Simulation summary

Measurements on Sn3O4 (P21/c) find a band gap of 2.46 eV (powder, nanostructure, UV-vis diffuse reflectance). At the PBE0-1/3 level, cobalt incorporated on the tin sublattice (Co_Sn) (6-fold site) in Sn3O4 (space group P21/c) (substitution level 1/12) (remark: doubtful: the moment doesn't fit the electron count, so bands are partly filled on this k-mesh) shows a calculated widest gap in the density of states around E_F of 1.447 eV, a calculated occupied-unoccupied gap of 0.000 eV, a total spin moment per cell of 1.5 μ_B and a maximum site-projected spin moment of 2.134 μ_B.
According to GGA-PBEsol, platinum incorporated on the rhodium sublattice (Pt_Rh) in KRhO2 (space group R-3m) (substitution level 1/7) has a calculated widest gap in the density of states around E_F of 0.989 eV and a calculated occupied-unoccupied gap of 0.000 eV.
At the SOGGA level, chlorine incorporated on the sulfur sublattice (Cl_S) (site 2 of 10) in CuZn3InS5 (space group P1) (Cl doping level: 10%) (remark: doubtful: the moment doesn't fit the electron count, so bands are partly filled on this k-mesh) shows a calculated widest gap in the density of states around E_F of 0.306 eV and a calculated occupied-unoccupied gap of 0.000 eV.
When SrNb2V2O11 (Cm) is measured, the band gap is 2.01 eV (powder, UV-vis diffuse reflectance). According to DD-PBE0, SrNb2V2O11 (space group Cm) has a calculated widest gap in the density of states around E_F of 4.277 eV and a calculated occupied-unoccupied gap of 4.277 eV.
According to LDA, a neutral Sb vacancy in GaBPSb (space group P3m1) (36-atom cell) (remark: doubtful: the moment doesn't fit the electron count, so bands are partly filled on this k-mesh) has a calculated widest gap in the density of states around E_F of 0.346 eV and a calculated occupied-unoccupied gap of 0.000 eV.
At the HSE06 level, C substituting for N (site 4 of 5) in Ga5AlN5P (space group Cm) (20% C) (remark: doubtful) shows a calculated widest gap in the density of states around E_F of 0.579 eV.
At the GW (G₀W₀@r2SCAN) level, BaCF (space group C2/m) shows a calculated widest gap in the density of states around E_F of 5.553 eV and a calculated occupied-unoccupied gap of 5.553 eV.
In experiments on CsH (Fm-3m), the band gap is 4.4 eV (at zero pressure). According to HSE06, CsH (space group P-6m2) has a calculated widest gap in the density of states around E_F of 3.540 eV and a calculated occupied-unoccupied gap of 3.540 eV.
At the TPSS level, aluminum incorporated on the magnesium sublattice (Al_Mg) in MgCdSeTe (space group I212121) (Al doping level: 25%) shows a calculated widest gap in the density of states around E_F of 0.934 eV and a calculated occupied-unoccupied gap of 0.000 eV.
At the HSE06 level, gallium incorporated on the mercury sublattice (Ga_Hg) in Cd2Hg2ZnS5 (space group F222) (substitution level 1/6) shows a calculated widest gap in the density of states around E_F of 1.427 eV and a calculated occupied-unoccupied gap of 0.000 eV.
At the r2SCAN+D3(BJ) level, Rh substituting for Si in CdI2-type SiS2 (space group P-3m1) (1 in 9) shows a calculated widest gap in the density of states around E_F of 1.786 eV and a calculated occupied-unoccupied gap of 0.000 eV.
At the HSE06 level, Hg substituting for Al in AlPS3Se (space group P1) (1 in 6) shows a calculated widest gap in the density of states around E_F of 2.801 eV and a calculated occupied-unoccupied gap of 0.000 eV.